the strontium manganese phosphide SrMn2P2 (#139) was studied in HSE06, where its calculated smallest valence-to-conduction band separation at the same k-point equals 1.31 eV. Sr7TiN6 (Pbcn) was studied in HSE06, where its calculated smallest valence-to-conduction band separation at the same k-point equals 2.41 eV. Pb2TeS (R-3m) was studied in HSE06, where its calculated smallest valence-to-conduction band separation at the same k-point equals 1.04 eV, its calculated band-gap energy (incl. SOC) equals 0.28 eV, its mass per unit volume equals 7.84 g/cc and its energy relative to the most stable decomposition products equals 25 meV/atom. Within HSE06, Zn2SnO4 (dizinc stannate) (#148) is found to have a calculated smallest valence-to-conduction band separation at the same k-point of 2.87 eV, a calculated band-gap energy (incl. SOC) of 2.87 eV, a mass per unit volume of 5.69 g/cc and an energy relative to the most stable decomposition products of 120 meV/atom. Experimentally, Zn2SnO4 (spinel, Fd-3m) has a density of 6.393 g/cm³ (X-ray density). SrC4O4 (strontium squarate) (#140) was studied in HSE06, where its calculated smallest valence-to-conduction band separation at the same k-point equals 4.17 eV. orthorhombic dibarium silicate (#62) was studied in r2SCAN0, where its calculated smallest valence-to-conduction band separation at the same k-point equals 7.55 eV, its mass per unit volume equals 5.51 g/cc and its energy relative to the most stable decomposition products equals -78 meV/atom. In experiments on Ba2SiO4 (Pnma), the density is 5.48 g/cm³ (Eu2+-activated phosphor). Within HSE06, AlGeP (#160) is found to have a calculated smallest valence-to-conduction band separation at the same k-point of 1.76 eV. MgB7 (magnesium heptaboride) (#74) was studied in HSE06, where its calculated smallest valence-to-conduction band separation at the same k-point equals 2.48 eV. the cesium platinum iodide Cs2PtI4 (#123) was studied in HSE06, where its calculated smallest valence-to-conduction band separation at the same k-point equals 2.54 eV. K2HgSiTe4 (I-42m) was studied in HSE06, where its calculated smallest valence-to-conduction band separation at the same k-point equals 1.58 eV. Within r2SCAN+U, the barium manganese iron oxide BaMn2Fe4O11 (#9) is found to have a calculated smallest valence-to-conduction band separation at the same k-point of 1.55 eV and a calculated band-gap energy (incl. SOC) of 1.44 eV. CdInSbTe (Pca21) was studied in HSE06, where its calculated smallest valence-to-conduction band separation at the same k-point equals 0.99 eV. GeSi7 (#215) was studied in HSE06, where its calculated smallest valence-to-conduction band separation at the same k-point equals 0.96 eV and its calculated band-gap energy (incl. SOC) equals 0.93 eV. Within HSE06, the zinc indium aluminum sulfide ZnInAlS4 (#82) is found to have a calculated smallest valence-to-conduction band separation at the same k-point of 3.30 eV, a calculated band-gap energy (incl. SOC) of 3.27 eV, a mass per unit volume of 3.46 g/cc and an energy relative to the most stable decomposition products of 1 meV/atom. Mg2Si2As3P (C2) was studied in r2SCANh, where its calculated smallest valence-to-conduction band separation at the same k-point equals 1.96 eV, its calculated band-gap energy (incl. SOC) equals 1.93 eV, its mass per unit volume equals 3.31 g/cc and its energy relative to the most stable decomposition products equals 2 meV/atom. CuAlTe2 (I-42d) was studied in HSEsol, where its calculated smallest valence-to-conduction band separation at the same k-point equals 2.23 eV, its calculated band-gap energy (incl. SOC) equals 2.02 eV, its mass per unit volume equals 5.36 g/cc and its energy relative to the most stable decomposition products equals -70 meV/atom. In experiments on CuAlTe2 (I-42d), the band gap is 2.18 eV (single crystal, 80 K, absorption edge from transmission and reflection), the band gap is 2.06 eV (chalcopyrite, 300 K) and the density is 5.47 g/cm³ (chalcopyrite, 298 K). Within HSE06, the potassium bismuth oxide K3BiO4 (#2) is found to have a calculated smallest valence-to-conduction band separation at the same k-point of 2.92 eV. the magnesium hafnium nitride MgHfN2 (#141) was studied in HSE06, where its calculated smallest valence-to-conduction band separation at the same k-point equals 1.77 eV. rock-salt baria was studied in HSE06, where its calculated smallest valence-to-conduction band separation at the same k-point equals 3.32 eV. As measured, it has a smallest direct gap of 3.98 eV (NaCl type, single crystal, 2 K, direct gap at X point). Within HSE06+D3, BiAs3Te6 (#160) is found to have a calculated smallest valence-to-conduction band separation at the same k-point of 0.41 eV, a mass per unit volume of 7.25 g/cc and an energy relative to the most stable decomposition products of 24 meV/atom. Within HSE06, ZrGe2O6 (#162) is found to have a calculated smallest valence-to-conduction band separation at the same k-point of 5.54 eV. Within r²SCAN, the yttrium indium nitride YInN2 (#33) is found to have a calculated smallest valence-to-conduction band separation at the same k-point of 2.03 eV. chalcopyrite silver aluminum disulfide (#122) was studied in HSE06, where its calculated smallest valence-to-conduction band separation at the same k-point equals 3.16 eV, its calculated band-gap energy (incl. SOC) equals 3.13 eV, its mass per unit volume equals 3.86 g/cc and its energy relative to the most stable decomposition products equals -93 meV/atom. In the lab, it shows a band gap of 3.13 eV (chalcopyrite), a band gap of 3.13 eV (single crystal, room-temperature gap) and a density of 3.94 g/cm³ (chalcopyrite). LaSbO4 (lanthanum orthoantimonate) (#14) was studied in r²SCAN, where its calculated smallest valence-to-conduction band separation at the same k-point equals 3.06 eV. Cs2AgInCl6 double perovskite (Fm-3m) was studied in r²SCAN, where its calculated smallest valence-to-conduction band separation at the same k-point equals 1.61 eV. AlCdSbTe (#160) was studied in HSE06, where its calculated smallest valence-to-conduction band separation at the same k-point equals 1.62 eV and its mass per unit volume equals 5.03 g/cc. Sc2Si2O7 (P-1) was studied in HSE06, where its calculated smallest valence-to-conduction band separation at the same k-point equals 5.83 eV. Within r2SCAN+U+rVV10, NiSO4 (nickel sulphate) (#63) is found to have a calculated smallest valence-to-conduction band separation at the same k-point of 3.98 eV. Within HSE06+D3, Bi2Te2S (#166) is found to have a calculated smallest valence-to-conduction band separation at the same k-point of 0.44 eV, a mass per unit volume of 7.94 g/cc and an energy relative to the most stable decomposition products of -6 meV/atom. As measured, Bi2Te2S (R-3m) has a band gap of 0.22 eV (polycrystal, from the Seebeck coefficient against temperature) and a density of 7.3 g/cm³ (tetradymite). Within HSE06, BaZn2As2O8 (#14) is found to have a calculated smallest valence-to-conduction band separation at the same k-point of 5.20 eV and a calculated band-gap energy (incl. SOC) of 5.20 eV. Within HSE06, the magnesium indium selenide Mg2In2Se5 (#164) is found to have a calculated smallest valence-to-conduction band separation at the same k-point of 1.45 eV. GdScO3 (gadolinium scandium oxide) (#185) was studied in r2SCANh, where its calculated smallest valence-to-conduction band separation at the same k-point equals 4.49 eV, its calculated band-gap energy (incl. SOC) equals 4.45 eV, its mass per unit volume equals 6.06 g/cc and its energy relative to the most stable decomposition products equals 31 meV/atom. In the lab, GdScO3 (perovskite, Pnma) shows a density of 6.638 g/cm³ (from unit-cell volume).